How well do first-principles methods describe trirutile-type Li2MoF6 (P42/mnm)?

Lattice constant a: calculated: GGA-PBEsol 4.659 Å | expt.: 4.686 Å (diffraction)
Volume: calculated: GGA-PBEsol 11.1 Å³/atom; MACE-MPA-0 (machine-learned potential) 11.96 Å³/atom; r²SCAN+U 11.05 Å³/atom; r²SCAN 11.03 Å³/atom; r²SCAN+U+rVV10 10.84 Å³/atom | expt.: 11.21 Å³/atom (diffraction)
Lattice constant c: calculated: GGA-PBEsol 9.204 Å | expt.: 9.191 Å (diffraction)